- Cr2Mn3Al (P4/mmm), -1.5% biaxial strain in the (001) plane: HSEsol minimum optical phonon frequency ω_min at the Γ point (imaginary modes negative) 165.8 cm⁻¹
- Cs₃TeO₄F (P-43m): r2SCAN+D4 minimum optical phonon frequency ω_min at the Γ point (imaginary modes negative) 18.25 cm⁻¹, average ε∞ 2.476, mean long-wavelength refractive index 1.573, birefringence Δn (ne − no) 0.000
- CsRbTe (F-43m): WC (remark: without LO-TO splitting) highest-frequency Γ mode without LO–TO splitting 79 cm⁻¹
- CaAuNiGe₂ (I-4m2): PBEsol+DMFT largest persistent d-electron local moment in the paramagnet 0.112 Bohr magnetons, maximum instantaneous local moment of a d shell 0.977 Bohr magnetons, mass enhancement m*/m 1.235
- Rh2O3(II)-type In₂O₃, (001) plane strained biaxially by +1.5%: MACE-MPA-0 (machine-learned potential) E(ε) − E(0) 4.674 meV/atom, mean in-plane stress σ∥ (positive = tensile) 3.824 GPa
- Sc₂Bi₃Sb₃S₁₂ (R3): DFT (PBEsol) volume 25 Å³/atom
- RuCuIn (P4/nmm): DFT (PBEsol) (remark: without LO-TO splitting) highest-frequency Γ mode without LO–TO splitting 257 cm⁻¹
- SrCu (R-3m), uniaxially strained by -3% along [0001], zero transverse strain: MN12-L mean density of states in a window of roughly ±0.2 eV centred on EF 0.629 states/eV per atom, average band velocity magnitude at EF 4.219 10⁵ m/s
- LuNi2Si2 (I4/mmm): DFT (r2SCAN) volume 14 Å³/atom
- MgTa₂Sn (P4/mmm): DFT (PBEsol) formation enthalpy 0.1 eV per atom
- BaCa₂F₆ (Immm): DFT (r2SCAN) electron effective mass m* 0.56 m₀
- SrSnF₆ (R-3): SevenNet-l3i5 (machine-learned potential) Voigt–Reuss–Hill shear modulus 10.60 GPa, Hill Young's modulus EH 23.33 GPa, elastic modulus C11 22.87 GPa, elastic modulus C12 -6.15 GPa, elastic modulus C13 9.84 GPa, elastic modulus C33 28.33 GPa
- TiW (P4/nmm): EAM (force field) volume 17 Å³/atom
- InSbS3 (Cmc21), -1.2% uniaxial strain along [010]: PET-OMat-S+D3(BJ) (machine-learned potential) volume 23 Å³/atom
- YAlO₃ (P3m1): DD-r2SCANH calculated minimum direct band gap 5.886 eV
- CaH₂CdO₂Cl₂ (P3m1): DFT (LDA) bulk modulus K 57 GPa
- Sb₂Se₃ (P-3m1): r2SCAN+rVV10 volume 28 Å³/atom; vs experiment: Sb2Se3 (Pnma): volume = 27.09 Å³/atom (diffraction)
- CoNiAl2 (P4/mmm): rSCAN (remark: doubtful: it includes the strain energy of another functional's geometry) formation enthalpy -0.6 eV per atom
- Ba₃SnO (Pm-3m), in the unit cell of Sr₃SnO: PET-OMat-S (machine-learned potential) (remark: without LO-TO splitting) highest-frequency Γ mode without LO–TO splitting 269 cm⁻¹
- PtCu3 (Pm-3m), -1.2% biaxial strain in the (001) plane: MS2 (remark: doubtful) average band velocity magnitude at EF 5.486 10⁵ m/s
- HgAlSI (P3m1): DFT (LDA) formation enthalpy -0.7 eV per atom
- Li₂BaP₂ (I4/mmm): PET-MAD-S 1.6 (machine-learned potential) Voigt–Reuss–Hill shear modulus 42.28 GPa, Hill Young's modulus EH 97.07 GPa, elastic modulus C11 108.6 GPa, elastic modulus C12 28.94 GPa, elastic modulus C13 18.86 GPa, elastic modulus C33 73.05 GPa
- WIr3 (Pm-3m): HSE12 mean density of states in a window of roughly ±0.2 eV centred on EF 0.415 states/eV per atom, average band velocity magnitude at EF 6.681 10⁵ m/s
- NaGaGeO₄ (I-4): PET-OMAD-S (machine-learned potential) bulk modulus K 46 GPa
- HfTiRu₂ (Fm-3m), (001) plane strained biaxially by +1.2%: DFT (PBEsol) calculated VBM–CBM gap 0.0 eV
- AuSnSb (F-43m): DFT (LDA) bulk modulus K 81 GPa
- Mg2AgZn2Hg (C2/m): BEEF-vdW (remark: doubtful: the cell and its end members may not have kept one structure) E_mix (ref. Mg₂AgZn₃ and Mg₂AgHg₃, both R-3m) 7.251 meV/atom
- SrNiPtZn₂ (Cmcm): DFT (LDA) volume 17 Å³/atom
- Al₂Ga₂TeSe₂S (Pm): HSE06+D3(BJ) reciprocal of the direction-averaged inverse hole effective mass 0.372 m₀, Voigt–Reuss–Hill shear modulus 20.93 GPa, Hill Young's modulus EH 52.36 GPa, maximum phonon frequency at Γ (simulation cell) 419.0 cm⁻¹, E_mix (ref. Ga₄TeSe₂S and Al₄TeSe₂S, both Pm) -24.67 meV/atom, Poisson's ratio (Voigt–Reuss–Hill average) 0.251
- TiZrTaSe₆ (P3m1), (0001) plane strained biaxially by -0.75%: DFT (LDA) volume 21 Å³/atom
- GaBr (C2/m): rVV10 mean Br-site bond distance (CN = 2) 2.617 Å
- MgCdSSe (Pmm2), at 0.5 GPa: hybrid DFT (HSE06) calculated minimum direct band gap 2.664 eV